DFT results

According to G₀W₀@r2SCAN, ZnAl2O4 spinel [Fd-3m] has a minimum direct gap from r²SCAN-based G₀W₀ of 7.23 eV and an E_g,dir − E_g (G0W0 on r2SCAN) of 0.02 eV.

According to G₀W₀@r2SCAN, the Ba-Ca-Sn compound BaCaSn [Pnma, No. 62] (start: r²SCAN) has a minimum direct gap from r²SCAN-based G₀W₀ of 0.81 eV and an E_g,dir − E_g (G0W0 on r2SCAN) of 0.06 eV.

According to G₀W₀@r2SCAN, barium platinum fluoride (BaPtF6) [R-3, No. 148] (start: r²SCAN) has a minimum direct gap from r²SCAN-based G₀W₀ of 6.76 eV and an E_g,dir − E_g (G0W0 on r2SCAN) of 0.03 eV.

According to G₀W₀@r2SCAN, BaCaCdSb2 [Cmc21] (start: r²SCAN) has a minimum direct gap from r²SCAN-based G₀W₀ of 1.32 eV and an E_g,dir − E_g (G0W0 on r2SCAN) of 0.24 eV.

According to G₀W₀@r2SCAN, NaBeF3 [P213] (start: r²SCAN) has a minimum direct gap from r²SCAN-based G₀W₀ of 12.26 eV and an E_g,dir − E_g (G0W0 on r2SCAN) of 0.03 eV.

At the G₀W₀@r2SCAN level, MgSiF6 [R-3, No. 148] shows a minimum direct gap from r²SCAN-based G₀W₀ of 13.75 eV and an E_g,dir − E_g (G0W0 on r2SCAN) of 0.00 eV.

At the G₀W₀@r2SCAN level, cesium rubidium aluminum bromide (Cs2RbAlBr6) [Fm-3m, No. 225] (start: r²SCAN) shows a minimum direct gap from r²SCAN-based G₀W₀ of 6.37 eV and an E_g,dir − E_g (G0W0 on r2SCAN) of 0.00 eV.

At the G₀W₀@r2SCAN level, ZnSmPO [R-3m, No. 166] (remark: 4f levels left out) shows a minimum direct gap from r²SCAN-based G₀W₀ of 2.30 eV and an E_g,dir − E_g (G0W0 on r2SCAN) of 0.02 eV.

According to G₀W₀@r2SCAN, InSBr [P2_1/c, No. 14] has a minimum direct gap from r²SCAN-based G₀W₀ of 3.74 eV and an E_g,dir − E_g (G0W0 on r2SCAN) of 0.00 eV.

At the G₀W₀@r2SCAN level, the Li-Pr-Pt-Sn compound LiPrPtSn [F-43m, No. 216] (start: r²SCAN) (remark: 4f levels left out) shows a minimum direct gap from r²SCAN-based G₀W₀ of 1.51 eV and an E_g,dir − E_g (G0W0 on r2SCAN) of 0.64 eV.

According to G₀W₀@r2SCAN, spinel In2MgSe4 has a minimum direct gap from r²SCAN-based G₀W₀ of 2.08 eV and an E_g,dir − E_g (G0W0 on r2SCAN) of 0.00 eV.

At the G₀W₀@r2SCAN level, LuOCl [Pmmn] shows a minimum direct gap from r²SCAN-based G₀W₀ of 7.61 eV and an E_g,dir − E_g (G0W0 on r2SCAN) of 0.31 eV.

According to G₀W₀@r2SCAN, VK2AsO5 [Pm, No. 6] (start: r²SCAN) has a minimum direct gap from r²SCAN-based G₀W₀ of 3.46 eV and an E_g,dir − E_g (G0W0 on r2SCAN) of 0.00 eV.

According to G₀W₀@r2SCAN, 2H-MoTe2 (start: r²SCAN) has a minimum direct gap from r²SCAN-based G₀W₀ of 1.45 eV and an E_g,dir − E_g (G0W0 on r2SCAN) of 0.09 eV. In the lab, it shows a smallest direct gap of 1.03 eV (room-temperature photoluminescence).

According to G₀W₀@r2SCAN, cesium tin arsenide (CsSnAs) [P6_3mc, No. 186] (start: r²SCAN) has a minimum direct gap from r²SCAN-based G₀W₀ of 0.81 eV and an E_g,dir − E_g (G0W0 on r2SCAN) of 0.10 eV.

According to G₀W₀@r2SCAN, rubidium silver carbide (Rb3AgC4) [R-3m, No. 166] (start: r²SCAN) has a minimum direct gap from r²SCAN-based G₀W₀ of 5.25 eV and an E_g,dir − E_g (G0W0 on r2SCAN) of 0.35 eV.

At the G₀W₀@r2SCAN level, cesium tin bromide (Cs3Sn2Br7) [I4/mmm, No. 139] (start: r²SCAN) shows a minimum direct gap from r²SCAN-based G₀W₀ of 2.03 eV and an E_g,dir − E_g (G0W0 on r2SCAN) of 0.00 eV.

At the G₀W₀@r2SCAN level, cesium tantalum fluoride (CsTaF6) [P4_2/mcm, No. 132] shows a minimum direct gap from r²SCAN-based G₀W₀ of 11.37 eV and an E_g,dir − E_g (G0W0 on r2SCAN) of 0.04 eV.

At the G₀W₀@r2SCAN level, lithium calcium phosphide (LiCaP) [Pnma, No. 62] (start: r²SCAN) shows a minimum direct gap from r²SCAN-based G₀W₀ of 2.59 eV and an E_g,dir − E_g (G0W0 on r2SCAN) of 0.00 eV.

According to G₀W₀@r2SCAN, sodium cadmium sulfide (Na8Cd3S7) [Imm2, No. 44] (start: r²SCAN) has a minimum direct gap from r²SCAN-based G₀W₀ of 3.65 eV and an E_g,dir − E_g (G0W0 on r2SCAN) of 0.00 eV.

According to G₀W₀@r2SCAN, LaZn3P3 [P63/mmc] has a minimum direct gap from r²SCAN-based G₀W₀ of 1.59 eV and an E_g,dir − E_g (G0W0 on r2SCAN) of 1.06 eV.

At the G₀W₀@r2SCAN level, potassium vanadium fluoride (KVF6) [Fm-3m, No. 225] shows a minimum direct gap from r²SCAN-based G₀W₀ of 7.60 eV and an E_g,dir − E_g (G0W0 on r2SCAN) of 0.00 eV.

At the G₀W₀@r2SCAN level, scandium rhodium oxide (Sc3RhO6) [R-3, No. 148] (start: r²SCAN) shows a minimum direct gap from r²SCAN-based G₀W₀ of 3.82 eV and an E_g,dir − E_g (G0W0 on r2SCAN) of 0.00 eV.

According to G₀W₀@r2SCAN, Sr2AsI [R-3m, No. 166] has a minimum direct gap from r²SCAN-based G₀W₀ of 2.89 eV and an E_g,dir − E_g (G0W0 on r2SCAN) of 0.11 eV.

At the G₀W₀@r2SCAN level, the Cs-Zn-Sn compound Cs2ZnSn [Cmcm, No. 63] (start: r²SCAN) shows a minimum direct gap from r²SCAN-based G₀W₀ of 1.30 eV and an E_g,dir − E_g (G0W0 on r2SCAN) of 0.00 eV.

According to G₀W₀@r2SCAN, wurtzite GaP [P6_3mc, No. 186] has a minimum direct gap from r²SCAN-based G₀W₀ of 2.32 eV and an E_g,dir − E_g (G0W0 on r2SCAN) of 0.00 eV. As measured, GaP (P63mc) has a band gap of 2.19 eV (nanostructure, film, 10 K, photoluminescence excitation).

At the G₀W₀@r2SCAN level, Ba3O5C [C2/c, No. 15] shows a minimum direct gap from r²SCAN-based G₀W₀ of 5.84 eV and an E_g,dir − E_g (G0W0 on r2SCAN) of 0.00 eV.

According to G₀W₀@r2SCAN, tungsten selenide (WSe2) [P-6m2, No. 187] (start: r²SCAN) has a minimum direct gap from r²SCAN-based G₀W₀ of 2.01 eV and an E_g,dir − E_g (G0W0 on r2SCAN) of 0.15 eV. In the lab, WSe2 (P63/mmc) shows a smallest direct gap of 1.62 eV (spectroscopic ellipsometry).

According to G₀W₀@r2SCAN, rubidium oxide (Rb2O) [Pnma, No. 62] (start: r²SCAN) has a minimum direct gap from r²SCAN-based G₀W₀ of 3.79 eV and an E_g,dir − E_g (G0W0 on r2SCAN) of 0.00 eV.

According to G₀W₀@r2SCAN, α-Ca3N2 has a minimum direct gap from r²SCAN-based G₀W₀ of 2.24 eV and an E_g,dir − E_g (G0W0 on r2SCAN) of 0.05 eV. Measurements on Ca3N2 (Ia-3) find a band gap of 1.55 eV (α, anti-bixbyite).

At the G₀W₀@r2SCAN level, Li2SiO3 [C2/m, No. 12] (start: r²SCAN) shows a minimum direct gap from r²SCAN-based G₀W₀ of 10.86 eV and an E_g,dir − E_g (G0W0 on r2SCAN) of 0.32 eV.

At the G₀W₀@r2SCAN level, rubidium sodium tantalum oxide (RbNaTa2O6) [Fm-3m, No. 225] (start: r²SCAN) shows a minimum direct gap from r²SCAN-based G₀W₀ of 3.91 eV and an E_g,dir − E_g (G0W0 on r2SCAN) of 0.00 eV.